Calculated properties

Calculations on MgPd₆BBi (space group No. 216) with DFT-r2SCAN yield an energy of formation of -0.40 eV/atom. With DFT-r2SCAN, we obtain for AgP8I (space group P21/m) an energy of formation of -0.06 eV/atom. With r2SCAN+rVV10, we obtain for AgAuWSe4 (space group I222) a volume of 26.2 Å³/atom. With DFT-r2SCAN, we obtain for Li₃Y₂Co₉O₁₈ (space group No. 12) (temperature: 300) a lattice thermal conductivity in its best direction at 300 K by the Boltzmann equation in r2SCAN of 29.70 W/(m K), a mean lattice thermal conductivity with one isotope of each element at 300 K by the Boltzmann equation in r2SCAN of 19.87 W/(m K), a share of the heat-carrying phonons' scattering that is by four-phonon collisions at 300 K by the Boltzmann equation in r2SCAN of 9 % and a free path beyond which half of the heat is carried at 300 K by the Boltzmann equation in r2SCAN of 26.2 nm. With r2SCAN+rVV10, we obtain for NaCuMgTe₂ (space group No. 156) a volume of 26.8 Å³/atom. With the Bethe-Salpeter equation (on r2SCAN's bands), we obtain for Hg₂Zn₂(SO₄)₃ (space group No. 63) a binding energy of the lowest singlet exciton by the Bethe-Salpeter equation of 0.513 eV. Calculations on KNbS₂ (space group No. 194) with r2SCAN, Reuss's bound at 300 K yield a Reuss bulk modulus at 300 K by r2SCAN of 74 GPa. Calculations on Cs₂NaAl₃F₁₂ (space group No. 166) with r2SCAN+rVV10 yield a lowest optical vibration at Γ of 45 cm⁻¹ and a highest vibration at Γ, with the longitudinal shift of 780 cm⁻¹. With DFT-r2SCAN, we obtain for Mg₉AgSi₅ (space group No. 82) a logarithmic mean energy of the phonons that couple in r2SCAN of 22.8 meV and a product of λ and the phonons' mean square energy in r2SCAN of 154 meV². With linear response in r2SCAN, we obtain for ZrBeB (space group No. 194) an electron-phonon coupling λ of 0.44. Calculations on Ba₂HfPoO₆ (space group No. 225) with a calculation of effective masses (r2SCAN on HSE06's structure, without spin-orbit coupling) yield a hole mass in the lightest direction of 0.44 mₑ, a hole mass in the heaviest direction of 0.44 mₑ, a holes' distance to the next band at their edge of 1.96 eV, an electrons' least distance to the next band, among the states near their edge of 0.18 eV and a holes' least distance to the next band, among the states near their edge of 1.79 eV. With r2SCAN+rVV10, we obtain for In4TeSe3 (space group P3m1) an energy of formation of -0.58 eV/atom. Calculations on ordered Hf₀.₅Ti₀.₅C (space group No. 166) with DFT-PBE yield a net moment of 0.00 μB/atom. Calculations on SrMgH₄ (space group No. 36) with GW (G0W0 from r2SCAN) yield a theoretical band gap of 4.95 eV. With DFT-r2SCAN, we obtain for KNa(OCN)₂ (space group No. 160) a volume of 16.6 Å³/atom. With r2SCAN+rVV10, we obtain for Gd₂SnO₂Cl₄ (space group No. 164) a density of 4.93 g/cm³, an energy above competing phases of 81 meV/atom and a cohesive energy of 5.19 eV/atom. With r2SCAN+rVV10, we obtain for lithium zinc iodide (Li₂ZnI₄) (space group No. 121) an energy of formation of -1.06 eV/atom. With DFT-r2SCAN, we obtain for half-Heusler TaFeSb (space group F-43m) a volume of 17.2 Å³/atom. With r2SCAN+rVV10, we obtain for Tl₄SnS₃ (space group No. 140) a volume of 25.8 Å³/atom. Experimentally, Tl4SnS3 (P4/ncc) has a volume of 27.26 Å³/atom (diffraction). Calculations on NaBO2 (space group P21/c) with a learned potential, harmonic, on a structure that the potential relaxed and DFT didn't yield a lowest optical phonon at Γ (negative if imaginary) by a learned potential of 71 cm⁻¹, a highest phonon at Γ without the LO shift by a learned potential of 1533 cm⁻¹, a lowest phonon among the waves that double the cell (negative if imaginary) by a learned potential of 37 cm⁻¹, a most imaginary phonon (negative, or 0 if there is none) by a learned potential of 0 cm⁻¹, a top of the phonon spectrum by a learned potential of 1635 cm⁻¹ and a mean phonon frequency by a learned potential of 534 cm⁻¹. With DFT-r2SCAN, we obtain for Ti2RhB2 (space group Pbam) a volume of 11.0 Å³/atom. Calculations on Y₂Si₂O(P₂O₇)₃ (space group No. 167) with DFT-r2SCAN yield a net moment of 0.00 μB/atom. Calculations on Li2CuSi (space group F-43m) with phonons alone in PBEsol, at 300 K yield a mean free path of electrons at 300 K of 15.5 nm. Calculations on ScTh₂Te₄ (space group No. 12) with r2SCAN+rVV10 yield a volume of 32.1 Å³/atom.